ordered In$_{0.2}$Ga$_{0.2}$Al$_{0.6}$Sb in Imm2 was studied in LAK, where its calculated E$_{g}$ (direct) equals 1.147 eV.
Within HSE06, CdSiP2 in I-42d is found to have a calculated E$_{g}$ (direct) of 2.031 eV. As measured, it has a smallest direct gap of 2.71 eV (300 K, reflectance spectra).
Within LDA, HIrSSe in R3m is found to have a calculated E$_{g}$ (direct) of 1.407 eV.
disilver trioxide in Fdd2 ((100) in-plane biaxial strain of -3%) was studied in r²SCAN, where its calculated E$_{g}$ (direct) equals 0.949 eV.
scandium(III) selenide in R-3m was studied in HSE06+D3, where its calculated E$_{g}$ (direct) equals 2.831 eV. Experimentally, Sc2Se3 (Fddd) has a band gap of 2.13 eV.
CuAu-type copper indium sulfide (+3% (100) biaxial strain, out-of-plane dimension fixed) was studied in TPSSh, where its calculated E$_{g}$ (direct) equals 0.589 eV, its elastic strain energy equals 15.36 meV per atom and its mean biaxial stress (tension positive) equals 4.195 GPa. Measurements on unstrained CuInS2 (chalcopyrite, I-42d) find a band gap of 1.43 eV.
Na$_{2}$CdSnTe$_{4}$ in I-4 (using the Na$_{2}$ZnSnTe$_{4}$ cell parameters) was studied in HISS+SOC, where its calculated E$_{g}$ (direct) equals 2.154 eV.
Within RS-DDH+SOC, KNa$_{2}$H$_{3}$ in Immm is found to have a calculated E$_{g}$ (direct) of 5.471 eV.
Within HSE06, SrSnBr$_{6}$ in Fm-3m is found to have a calculated E$_{g}$ (direct) of 1.943 eV.
Within DD-PBE0+SOC, AcHgO6I in P312 (+3% biaxial strain in the (0001) plane, other dimensions held) is found to have a calculated E$_{g}$ (direct) of 3.635 eV.
Within DD-r²SCANH, Sn$_{3}$AsO$_{4}$F$_{3}$ in R3 (using the Sn$_{3}$PO$_{4}$F$_{3}$ cell parameters) is found to have a calculated E$_{g}$ (direct) of 5.656 eV.
Within HISS, orthorhombic MgSiN2 in Pna21 (+2.25% biaxial strain in the (100) plane, other dimensions held) is found to have a calculated E$_{g}$ (direct) of 6.451 eV. In experiments on MgSiN2 (Pna21), the smallest direct gap is 6.35 eV (film, optical transmittance).
rutile-type ZrO2 in P42/mnm was studied in HSE06, where its calculated E$_{g}$ (direct) equals 5.159 eV. When ZrO2 (monoclinic, P21/c) is measured, the smallest direct gap is 5.3 eV (electron energy loss spectroscopy).
Within RS-DDH, RbKCaH$_{4}$ in I4mm (+5.4% shear deformation between [001] and [100]) is found to have a calculated E$_{g}$ (direct) of 5.972 eV.
Within SCAN, CsPdO$_{6}$Br in P312 is found to have a calculated E$_{g}$ (direct) of 2.059 eV.
AuIn$_{3}$As$_{2}$Te$_{2}$ in P-4m2 (P = 8 GPa) was studied in HISS, where its calculated E$_{g}$ (direct) equals 0.696 eV.
Within DD-r²SCANH, BaLuO2Cl in P4mm is found to have a calculated E$_{g}$ (direct) of 6.164 eV.
Hg2PI2 in P-1 was studied in DD-PBE0, where its calculated E$_{g}$ (direct) equals 2.374 eV.
Within HSE06, Cu$_{2}$GeSSe$_{2}$ in Cmc2$_{1}$ is found to have a calculated E$_{g}$ (direct) of 1.123 eV.
Within HSE06, barium molybdate in I4$_{1}$/amd is found to have a calculated E$_{g}$ (direct) of 5.399 eV. Experiment gives BaMoO4 (scheelite, I41/a) an optical gap of 4.47 eV (powder, ball-milled 30 min at 850 rpm, crystallite size 27 nm, UV-Vis absorption).
BaPbSe$_{2}$ in P6$_{3}$/mmc was studied in HSE06, where its calculated E$_{g}$ (direct) equals 1.962 eV.
distrontium germanide in Fm-3m (-1.5% strain along [111], no Poisson relaxation) was studied in MN12-SX, where its calculated E$_{g}$ (direct) equals 0.827 eV.
Within DSH+SOC, Pb$_{6}$HfO$_{8}$ in Fm-3m is found to have a calculated E$_{g}$ (direct) of 0.682 eV.
ordered Mg$_{2}$Ta$_{0.5}$Nb$_{0.5}$N$_{3}$ in Cm was studied in LDA, where its calculated E$_{g}$ (direct) equals 2.887 eV.